DFT results

InPoI (space group P2_1/c)
functional: r2SCAN+rVV10
volume: 40.0 Å³ per atom

Sr2Mg5Ag5 (space group Pmmm)
functional: r2SCAN meta-GGA
volume: 23.5 Å³ per atom

CrPO4 (space group P-1)
functional: r2SCAN+U
volume: 12.3 Å³ per atom
experiment: CrPO4 (Imma): volume 11.74 Å³/atom (diffraction)

BaZn2Hf2O7 (space group I4/mmm)
functional: r2SCAN meta-GGA
volume: 12.7 Å³ per atom

Co5RhGa6 (space group Cmmm)
functional: r2SCAN meta-GGA
volume: 12.0 Å³ per atom

Ba3InNb2O9 (space group P-3m1)
functional: r2SCAN meta-GGA
volume: 14.2 Å³ per atom

C5H6N2O4 (space group C2/c)
functional: r2SCAN+rVV10
volume: 9.1 Å³ per atom
experiment: volume 9.96 Å³/atom (diffraction)

K2CdNpS4 (space group P2/m)
functional: r2SCAN+rVV10
volume: 25.1 Å³ per atom

MgPdZn6 (space group C2/m)
functional: r2SCAN meta-GGA
volume: 15.2 Å³ per atom

CaRh2Sb2 (space group C2/m)
functional: r2SCAN meta-GGA
volume: 22.0 Å³ per atom

Hg3RuF6 (space group P-31m)
functional: r2SCAN meta-GGA
volume: 16.4 Å³ per atom

BaAgAuGe2 (space group I-4m2)
functional: r2SCAN meta-GGA
volume: 22.8 Å³ per atom

AgSn (space group P2_1/m)
functional: r2SCAN meta-GGA
volume: 22.0 Å³ per atom

La6SnBi (space group P4/mmm)
functional: r2SCAN meta-GGA
volume: 32.3 Å³ per atom

ordered AgTe0.5Se0.25S1.25 (space group Amm2)
functional: r2SCAN+rVV10
volume: 24.6 Å³ per atom

SrMgAsH (space group P4/nmm)
functional: r2SCAN meta-GGA
volume: 20.6 Å³ per atom